Computed values

[mBEEF] CdRb₂O₂ (I4/mmm): volume per atom = 25.6 Å^3/atom
[r2SCAN] Gd2La2ON3 (Pm): ΔEf = -2.05 eV/atom
[r2SCAN] Cu₃Au (Pmmm): λ = 0.169, electronic mean free path at T = 300 K = 30.15 nm; vs experiment: Cu3Au (ordered, Pm-3m): electron–phonon coupling constant 0.13 (4.2 K, ordered (annealed) alloy, point-contact lambda derived from spectra, point-contact spectroscopy)
[r2SCAN-L] Li₂RbF₃ (Immm) (remark: doubtful: it includes the strain energy of another functional's geometry): ΔEf = -2.95 eV/atom
[TPSSh] Al₅InSb₆ (P3m1): theoretical energy band gap = 1.24 eV
[HSE06] ordered Pt₂Si₀.₅Ge₀.₅ (Imma): ΔEf = -0.61 eV/atom
[rev-vdW-DF2] BiPbAu (F4̄3m): volume per atom = 29.7 Å^3/atom
[GAM] NaBe4As3 (P4/mmm): volume per atom = 16.6 Å^3/atom
[r2SCAN] Si (P21/m), at 6 GPa: volume per atom = 19.5 Å^3/atom; vs experiment: Si (Fd-3m) at ambient pressure: volume 20.02 Å³/atom (diffraction)
[r2SCAN] lutetium monoxide (P6₃/mmc): volume per atom = 13.0 Å^3/atom
[LDA] NiAl (P213): volume per atom = 11.6 Å^3/atom; vs experiment: NiAl (Pm-3m): volume 11.96 Å³/atom (diffraction)
[PBEsol] TaInSr₂O₆ (Fm3̄m), fixed Sr₂FeTaO₆ cell: theoretical minimum vertical band gap = 4.648 eV; vs experiment: unstrained TaInSr2O6 (P21/c): band gap 3.84 eV (powder, diffuse reflectance)
[PBEsol] In2SSe2 (Cm): maximum zone-centre vibrational frequency of the computational cell = 332.1 cm^-1
[AM05] digallium pentatelluride (I4/m), uniaxial strain ∥ [001]: -1.2%: volume per atom = 31.0 Å^3/atom
[PET-OMAD-S (machine-learned potential)] Pt2Mo-type VNi2 (Immm), +2% uniaxial strain along [001]: frequency of the lowest Γ-point optical mode (negative values denote imaginary frequencies) = 190.7 cm^-1
[HSEsol] AlTa (P2₁/m): theoretical energy band gap = 0.00 eV; vs experiment: AlTa (phase not stated): band gap 0 eV (metallic, no gap)